DFT results

DFT (PBEsol) predicts that Cu3Bi in R-3m has an atomic volume of 15 Å³ per atom.
DFT-LDA gives MgZrPd in P-62m an atomic volume of 18 Å³ per atom.
r2SCAN meta-GGA gives BiBaS3 in Pm-3m an atomic volume of 28 Å³ per atom.
PET-MAD-S 1.6 (machine-learned potential) gives Zr2Zn3Al3 in Pmmm (-0.75% biaxial strain in the (100) plane) an atomic volume of 16 Å³ per atom.
r2SCAN meta-GGA predicts that Pb2Sn2SSe3 in P3m1 has an atomic volume of 35 Å³ per atom.
MACE-MPA-0 (machine-learned potential) predicts that Mg3Gd2Co2 in C2/m has an atomic volume of 21 Å³ per atom.
DFT (PBEsol) gives Al4Ni2PtW in R3m (+0.75% uniaxial strain along [11-20]) an atomic volume of 13 Å³ per atom.
r2SCAN+D3(BJ) predicts that V2W2S5Te3 in Pm (-1.5% biaxial strain in the (100) plane) has an atomic volume of 20 Å³ per atom.
HSE06 hybrid DFT gives RuCa2LiO6 in I4/m (+0.8% uniaxial strain along [110]) (remark: doubtful: the cells may differ in a second way, such as a distortion that only some of them made, so their differences needn't come from the stated change) an atomic volume of 11 Å³ per atom.
DFT (PBEsol) gives PtGe2SSe2 in P3m1 an atomic volume of 19 Å³ per atom.
DFT (PBEsol) gives TaP in I41md an atomic volume of 15 Å³ per atom.
r2SCAN+D3(BJ)-ATM predicts that C7H3ClN2O2 in P-1 (at 6 GPa) has an atomic volume of 10 Å³ per atom. In the lab, C7H3ClN2O2 (P-1) at ambient pressure shows a volume of 12.91 Å³/atom (294 K, diffraction).